- CsCoCl3 [#194]: DFT (r2SCAN) atomic volume 27 Å3/atom; vs experiment: volume = 27.09 Å³/atom (diffraction)
- NbW3SSe7 [#156], at 1.5 gigapascals: GFN1-xTB (tight binding) atomic volume 18 Å3/atom